pyrochlore Y2Mn2O7 by PBEsol -> calculated band gap 1.15 eV
NaBi in P4/mmm by r2SCAN -> density of states N(E) averaged over approximately E_F ± 0.2 eV 0.320 states/eV per atom, ⟨v_F⟩ 12.43 10⁵ m/s
S (sulfur) in P3221 by PBE (remark: doubtful) -> unit-cell edge length a 5.171 Å
ordered SnS0.6Se1.4 in Cm by PBE+D3(BJ) -> unit-cell edge length a 22.93 Å, unit-cell edge length b 3.785 Å, length of lattice vector c 8.868 Å, mass per unit volume 5.593 g/cc, average nearest-neighbor distance 2.652 Å, β (conventional cell) 106.5 degrees
t-hafnia by GW (G0W0 from PBE) -> calculated direct band gap 6.228 eV; vs observed: HfO2 (monoclinic, P21/c): smallest direct gap = 5.61 eV (powder, 300 K, diffuse reflectance)
YAgSTe in Pmm2 by LDA -> calculated band gap 0.18 eV
Ga2SbAsSe3Te3, atomically thin sheet by HSE06@PBE -> calculated direct band gap 1.145 eV
rock-salt BaO in Fm-3m by HSE06 -> calculated direct band gap 3.413 eV; vs observed: smallest direct gap = 3.98 eV (NaCl type, single crystal, 2 K, direct gap at X point)
GeC3 in P-4m2 by GFN1-xTB (tight binding) -> elastic-constant Debye temperature T_D 995.9 K
Ba2LaSbO6 in Fm-3m by PBEsol (remark: doubtful: it includes the strain energy of another functional's geometry) -> energy per atom referenced to the R-3 structure 13.94 meV atom⁻¹
AgWO3 in Pm-3m by LAK -> calculated band gap 0.00 eV
PbSnSSe in P4/mmm by MACE-MPA-0 (machine-learned potential) -> ΔE_f -0.48 eV/atom
LaRh3Ga2 in P6/mmm by PBEsol (remark: doubtful: the k-mesh, or the interpolation on it, may be too coarse) -> density of states N(E) averaged over approximately E_F ± 0.2 eV 0.594 states/eV per atom
TaSnSe4 in P-3m1 by PBE (remark: doubtful: it includes the strain energy of another functional's geometry) -> ΔE_f -0.50 eV/atom
Cd2Sn2C3 in R3m by PBEsol -> density of states N(E) averaged over approximately E_F ± 0.2 eV 0.206 states/eV per atom
MoGeSi in I4mm by PET-OMAD-S (machine-learned potential) -> ΔE_f -0.40 eV/atom